| compound | space group | case | experiment | theory | remark | average volume per atom [A^3/atom] |
|---|---|---|---|---|---|---|
| tetragonal TiWAl6 | P4/mmm | - | - | PET-OMAD-S (machine-learned potential) | - | 15.1 |
| monoclinic Cu6SbAsS8 | Pm | (100) plane strained biaxially by -2.4% | - | PET-OMAD-S (machine-learned potential) | - | 17.8 |
| monoclinic YAlN2 | C2/m | - | - | DFT-PBEsol | - | 13.8 |
| orthorhombic ordered ZnTe0.5S0.25Se0.25 | Amm2 | pressurized to 4 GPa | - | PET-OMat-S+D3(BJ) (machine-learned potential) | - | 23.0 |
| ZrWC | P42/mcm | - | - | PET-MAD-S 1.6 (machine-learned potential) | - | 13.4 |
| monoclinic ordered W0.5Mo0.5O3 | P21 | ε_[010] = +1.5%, uniaxial | - | DFT-PBE | doubtful | 14.5 |
| trigonal WNb2C3 | P-3m1 | (0001) plane strained biaxially by -2% | - | PET-OMAD-S (machine-learned potential) | - | 10.6 |
| trigonal ordered Sn0.125Si0.875C | P3m1 | - | - | DFT-PBEsol | - | 11.0 |
| Ba2SrPbO | P4/mmm | - | - | PET-MAD-S 1.6 (machine-learned potential) | - | 31.2 |
| tetragonal TaNb2Ru9 | P4/mmm | - | - | DFT-PBE | - | 14.8 |
| SnGe | P63/mmc | - | - | PET-MAD-S 1.6 (machine-learned potential) | - | 24.5 |
| κ-carbide Fe3AlC | - | (110) plane strained biaxially by -0.75% | - | DFT-PBEsol | - | 10.1 |
| Co3PbN | Pm-3m | - | - | DFT-PBEsol | - | 11.5 |
| AlB2N3 | Cmc21 | -1.6% biaxial strain in the (010) plane | - | DFT-r2SCAN | - | 7.1 |
| Ge3C | P2/m | - | - | PET-OMat-S (machine-learned potential) | - | 18.1 |
| RuNi4Si10 | R-3m | - | - | SevenNet-0 (machine-learned potential) | - | 13.7 |
| NaAlSi2O6 jadeite | - | - | volume 10.02 Å³/atom (2 K, diffraction) | DFT-PBE | - | 10.4 |
| tetragonal LaRhSi3 | I4mm | - | - | DFT-PBE | - | 18.2 |
| orthorhombic ordered Sn0.75Si0.25O2 | Cmmm | - | - | SevenNet-0 (machine-learned potential) | - | 11.4 |
| Hf2ZrO6 | P-3m1 | - | - | DFT-PBEsol | - | 10.6 |
| tetragonal HfO2 | I41/amd | - | HfO2 (P21/c): volume 11.53 Å³/atom (diffraction) | DFT-PBE | - | 29.9 |
| tetragonal ordered BaZr0.5Ti0.5O3 | P4/mmm | ε_[110] = -2%, uniaxial | - | DFT-PBEsol | - | 13.4 |
| Mg2SiO4 | I4/mmm | - | Mg2SiO4 (Pnma): volume 10.37 Å³/atom (diffraction) | DFT (LDA) | - | 9.0 |
| trigonal Al2CS | P3m1 | (11-20) plane strained biaxially by -0.8% | - | DFT-PBEsol | - | 15.2 |
| La4Rh6Ni6Si | Im-3m | - | - | DFT-PBE | - | 16.6 |
| monoclinic PtNi3GeSi3 | Pm | - | - | DFT-PBE | - | 13.4 |
| hexagonal Gd2Au2GaP | P-6m2 | - | - | SevenNet-0 (machine-learned potential) | - | 21.5 |
| orthorhombic SrRuO3 | Imma | - | SrRuO3 (Pnma): volume 12.08 Å³/atom (diffraction) | SevenNet-l3i5 (machine-learned potential) | - | 12.6 |
| Bi2TiAlO6 | I4/m | at 6 GPa | - | PET-OMAD-S (machine-learned potential) | - | 11.0 |
| Mn5Re2O12 | C2/m | - | - | PBE+U | - | 12.2 |
| inverse trirutile Cr2WO6 | P42/mnm | antiferromagnetic order between adjacent (100) planes | Cr2WO6 (P42/mnm): volume 10.35 Å³/atom (diffraction) | DFT-PBEsol | - | 10.2 |
| chalcostibite-type CuSbSe2 | - | - | - | PW91 | - | 24.6 |